With DFT (r2SCAN), we obtain for ordered MgS0.2Se0.6Te0.2 (Imm2) a density of 3.201 g/cm³, a mean distance to the nearest neighbour of 2.571 Å, a lattice constant a of 4.250 Å, a lattice constant b of 4.251 Å, a lattice constant c of 29.75 Å and a mean distance from the Mg site to its 4 nearest neighbours of 2.597 Å.

With DFT (PBE), we obtain for ordered NbW0.5Mo0.5 (Cmm2) a lattice constant a of 3.227 Å, a lattice constant b of 4.583 Å, a lattice constant c of 9.148 Å, a density of 11.43 g/cm³, a mean distance to the nearest neighbour of 2.750 Å and a shortest distance from Mo to its first shell of neighbours of 2.706 Å.

Calculations on ordered In0.4Ga0.2Al0.4N (R3m) with PBEsol+D3 (remark: doubtful: it includes the strain energy of another functional's geometry) yield a formation energy of -0.80 eV per atom.

With DFT-LDA, we obtain for Sc2Te2Se (I-4m2) a density of states within about 0.2 eV of the Fermi level of 0.247 states/eV per atom.

With DFT (PBE), we obtain for CuAl5 (Pmmn) a calculated band gap of 0.00 eV.

Calculations on ordered GaSe0.75S0.25 (P3m1) with MACE-MPA-0+D3(BJ) (machine-learned potential) yield a formation energy of -0.63 eV per atom.

With DFT (PBEsol), we obtain for Al3P2As (Imm2) (remark: doubtful) an electron effective mass of 0.31 electron masses.

With SevenNet-0+D3(BJ) (machine-learned potential), we obtain for Al4Sb3Bi (P-4m2) (at the lattice parameters of Ga4Sb3Bi) a bulk modulus of 56 GPa.

With PET-MAD-S 1.6 (machine-learned potential), we obtain for HfWCN (P4/mmm) a bulk modulus of 268 GPa.

With PBE+D3, we obtain for Cd2ZnSTe2 (Imm2) (+2% biaxial strain in (001), no Poisson relaxation) a calculated smallest direct gap of 0.482 eV.

Calculations on CaTaNb2O6 (Amm2) with DFT (PBE) yield a density of states within about 0.2 eV of the Fermi level of 0.278 states/eV per atom.

Calculations on ScCu2GaO4 (P-3m1) with DFT (PBEsol) yield an electron effective mass of 0.47 electron masses.

Calculations on IrMnS4 (P2_1/c) with DFT (PBEsol) yield a formation energy of -0.67 eV per atom.

Calculations on SnGe6C (P3m1) with GFN1-xTB (tight binding) yield a volume of 22.4 Å³ per atom.

Calculations on AuSn2Sb2 (C222) (-1.5% uniaxial strain along [100]) with DFT (r2SCAN) yield a calculated band gap of 0.00 eV.

Experimentally, unstrained ZnCd3O4 (alloy, Fm-3m) has an optical gap of 2.8 eV. With DFT (PBE), we obtain for ZnCd3O4 (P-43m) (+2.25% uniaxial strain along [001]) a calculated band gap of 0.00 eV.

With DFT (PBE), we obtain for ordered ZnSe0.5Te0.5 (P3m1) (remark: without LO-TO splitting) a highest zone-center phonon of 199 cm⁻¹.

With SCAN, we obtain for a freestanding sheet of Bi2Te2Se (+0.8% in-plane biaxial strain) an electron effective mass of 0.10 electron masses.

With HSE03, we obtain for ScInN2 (R-3m) (-4.5% uniaxial strain along [0001], other dimensions held) a calculated smallest direct gap of 3.866 eV.

Experimentally, GaSb0.5As0.5 (alloy, F-43m) has a band gap of 0.81 eV. With DFT (PBE), we obtain for ordered GaSb0.5As0.5 (P-4m2) a calculated band gap of 0.28 eV.

With DFT (PBEsol), we obtain for Nb2OC (Imm2) a formation energy of -1.19 eV per atom.

Calculations on ordered Sn0.5Si0.5C (P-6m2) with rev-vdW-DF2 yield a calculated smallest direct gap of 0.686 eV.

Calculations on ordered AlP0.5Sb0.5 (R3m) ((0001) plane strained biaxially by +1%) with MACE-MPA-0 (machine-learned potential) (remark: without LO-TO splitting) yield a highest zone-center phonon of 402 cm⁻¹.

Calculations on Ge2NF (Aem2) (at 3 GPa) with PBE0@PBE yield a calculated smallest direct gap of 2.041 eV.